InScGe2O7 in C2 by r²SCAN => transverse speed of sound in a polycrystal 3.357 km/s, elastic Debye temperature 479.5 K
Ga2Al4P3Sb3 in No. 115 by HSE12s => computed band gap 1.09 eV
Cu2NiSnO4 in No. 10, collinear uudd ordering by HSE => largest spin moment on one atom 1.701 μB, energy relative to the parallel start -1.510 meV per Ni atom
NiMn2S4 in C2/m by HSE (remark: not the ground state; doubtful: it includes the strain energy of another functional's geometry) => energy of formation -0.31 eV per atom
cubic KZnF3 by GGA-PBEsol => mean electron mass 0.44 electron masses
YNi2C2 in No. 70 by r²SCAN => volume 11.4 Å³ per atom
NiPt in No. 51, under an applied pressure of 6 GPa by r²SCAN => density of states within about 0.2 eV of the Fermi level 0.912 states/eV per atom, mean Fermi velocity 3.573 10⁵ m/s, spin polarisation near the Fermi level -62.24 %, largest spin moment on one atom 0.923 μB [measured: Ni0.5Pt0.5 (alloy, Fm-3m) at ambient pressure: ordered moment 0.28 μB (for Ni, magnetic diffuse neutron scattering)]
Mg2AgAu3Hg10 in No. 8, lattice parameters set to Mg2AgAu3Zn10 values by r²SCAN (remark: doubtful) => density of states within about 0.4 eV of the Fermi level 0.227 states/eV per atom
NaLiCa2I6 in R3 by HSE => computed band gap 5.04 eV
Rb2Cu2STe in No. 38, uniaxially strained by +3% along [010] by PET-MAD-S 1.6 (machine-learned potential) => volume 34.9 Å³ per atom
Ba2AlNbO6 in Fm-3m, +2% biaxial strain in the (111) plane, other dimensions held by DD-r²SCANH => computed band gap 5.12 eV
Ga2SeS, 2D sheet by r²SCAN => lattice constant a 3.679 Å, mean distance to the nearest neighbour 2.399 Å, height between the outermost atoms 4.667 Å